Computed values

Crystal  Symmetry  Case  measured  Method  Remark  Result
Ni8PdPt2  C2/m  -  -  EAM (force field)  -  atomic volume 11.8 Å³ per atom
LiTaIrAl  F-43m  -  -  HISS  -  calculated min. direct gap 2.347 eV; harmonic mean of the directional hole effective masses 0.322 m₀
Ag2CrPd9  P4/mmm  spins alternating (001) planes  -  GGA-PBEsol  doubtful: the cell isn't fully relaxed  net magnetization 0.00 μB/atom
LiO3Sb  R-3c  -  -  SevenNet-l3i5 (machine-learned potential)  -  incompressibility 147 GPa
BiLu5Te4  Immm  -  -  r2SCAN meta-GGA  -  atomic volume 27.8 Å³ per atom
Zr4InGaC2  R-3m  -  -  vdW-DF  -  electronic density of states near the Fermi level (within about 0.2 eV) 0.341 states/eV per atom
Nb2Ti3V4  P-3m1  -  -  r2SCAN meta-GGA  -  lattice constant a 4.668 Å; c 7.441 Å; density 6.305 g/cm³; longest center-to-vertex distance in the V coordination polyhedron 2.829 Å
ordered Cd0.25Zn0.75O  P-4m2  -  -  GGA-PBEsol  -  atomic volume 12.7 Å³ per atom
Cr2AlC  R3m  -  Cr2AlC (211 MAX phase, P63/mmc): Debye temperature = 644 K (from elastic constants)  GGA-PBEsol  -  Debye temperature (elastic) 759.4 K
Co3InSc2  P63/mmc  -  -  HSE06 hybrid DFT  -  atomic volume 16.9 Å³ per atom
CaS4W  P2/c  -  -  GGA-PBEsol  -  ΔHf -0.92 eV/atom
C10H5ClF2N2OS  P-1  -  volume = 12.41 Å³/atom (296 K, diffraction)  r2SCAN+D3(BJ)  -  atomic volume 11.4 Å³ per atom
C6H6IP  P21/m  at 2 GPa  -  rVV10  -  atomic volume 11.4 Å³ per atom
Pd2F5  C2/c  -  -  PET-OMat-S (machine-learned potential)  without LO-TO splitting  highest-frequency Γ mode without LO–TO splitting 440 cm^-1
HgZnSSe  P63mc  -  -  TASK  -  effective mass of electrons 0.13 m₀
chalcopyrite BeGeN2  -  -  -  GGA-PBEsol  -  incompressibility 203 GPa
Sc6TaZr  Pmm2  -  -  MACE-MPA-0 (machine-learned potential)  -  ΔHf 0.05 eV/atom
Al3Cu2  P-3m1  +2.4% uniaxial strain along [1-100]  -  vdW-DF-cx  -  electronic density of states near the Fermi level (within about 0.2 eV) 0.291 states/eV per atom; elastic strain energy 2.418 meV atom⁻¹; uniaxial stress (tension positive) 1.710 GPa
Mn2TiS4  Cm  -0.8% biaxial strain in the (001) plane  -  GGA-PBEsol  -  net magnetization 0.34 μB/atom
Au2CoGeS4  Pmn21  spins alternating (001) planes  -  r2SCAN meta-GGA  -  atomic volume 21.0 Å³ per atom
Ba2CaS4Sr  P2/m  -  -  r2SCAN meta-GGA  -  ΔHf -2.41 eV/atom
As2Ga3P  C2/m  C2/m order with 50% unlike pairs  -  r2SCAN meta-GGA  doubtful: it includes the strain energy of another functional's geometry  ΔHf -0.04 eV/atom
AsFI2  Cm  -  -  HSE06+D3(BJ)  -  effective mass of electrons 1.06 m₀
MoB  I41/amd  -4.5% uniaxial strain along [001]  -  optB88-vdW  -  electronic density of states near the Fermi level (within about 0.2 eV) 0.337 states/eV per atom
L12 Pt3V  -  +2% biaxial strain in the (001) plane  unstrained Pt3V (Pm-3m): volume = 14.49 Å³/atom (diffraction)  r2SCAN meta-GGA  -  atomic volume 15.2 Å³ per atom
CoTa  Pnma  -  -  r2SCAN meta-GGA  -  Debye temperature (elastic) 341.5 K
N2TiW  P3m1  -0.8% uniaxial strain along [1-100]  -  LAK  -  electronic density of states near the Fermi level (within about 0.2 eV) 0.576 states/eV per atom
CoPd5Pt2  I4/mmm  spins alternating (110) planes  -  GGA-PBEsol  -  calculated band gap 0.00 eV
Li4NpO5  I4/m  -  -  GGA-PBEsol  -  atomic volume 9.7 Å³ per atom
FeGa5Y  P4/mmm  -  -  HSE06 hybrid DFT  -  calculated band gap 0.00 eV
AsAu3Bi2H3La3  R3  -  -  SCAN  -  ΔHf -0.85 eV/atom
ordered ZnS0.5Se0.5  Cm  Cm order with 61% unlike pairs  -  Stillinger-Weber (force field)  -  E_rel (reference: Cm ordering, 44% unlike pairs) -1.916 meV atom⁻¹